First-principles data

[r2SCAN+rVV10] TlCdGaS4 [I-4]: mean atomic volume = 24.8 Å³ per atom
[HSE] ZrSiO4 (zirconium orthosilicate) [I4_1/amd]: computed band gap = 6.45 eV; vs expt.: band gap = 6.5 eV (body-centred tetragonal, approximate)
[VASP (PBE)] (111) diamond surface with 2/3 ML F and 1/3 ML H coverage at a strain of +3%: grafting energy = 0.699 eV per site
[r²SCAN] Mg3Na4Sb2O10 [P-1]: heat of formation = -2.19 eV/atom
[r2SCAN+rVV10] Gd2GeI2 [P-3m1]: heat of formation = -1.39 eV/atom
[DD-r2SCANH with spin-orbit coupling] gamma-disodium molybdate: computed band gap = 7.89 eV; vs expt.: Na2MoO4 (Fd-3m): optical gap = 4.57 eV (absorption edge from [F(R)hv]^2 plot, UV-Vis diffuse reflectance)
[HSE] InI (indium monoiodide) [Fm-3m]: computed band gap = 1.73 eV
[r2SCAN+rVV10] ThSb2 (thorium diantimonide) [P4/nmm], (001) facet: surface energy σ = 0.79 J/m2
[r²SCAN] alpha-NaAlO2 [R-3m]: heat of formation = -2.79 eV/atom; vs expt.: NaAlO2 (Pna21): formation enthalpy = -1137.3 kJ/mol, or -2.9468 eV/atom (298 K)
[r2SCAN+rVV10] CsN2 [Immm] (remark: the magnetic order is undecided): magnetization M = 0.00 μB per atom
[r2SCAN+rVV10] PbPd2La [Pmma]: magnetization M = 0.00 μB per atom
[PBEsol against the same structure] B20 GaPt, compare: structure: PBEsol energy relative to the lower-energy structure in its trial report = -26 meV per atom
[GGA-PBE] TlNi2Se2 [I4/mmm]: mean atomic volume = 20.6 Å³ per atom; vs expt.: volume = 20.04 Å³/atom (diffraction)
[r2SCAN+rVV10] rhombohedral yttrium oxide chloride: mean atomic volume = 19.2 Å³ per atom; vs expt.: YOCl (P4/nmm): volume = 16.75 Å³/atom (diffraction)
[r²SCAN] HfH2P2O6 [P-3]: ion-clamped dielectric constant (r²SCAN) = 2.93
[LDA against the same mixture] Hf11GaN12 [P-6m2], compare: mixture: E(compound) − E(competing-phase mixture) in DFT-LDA = 54 meV per atom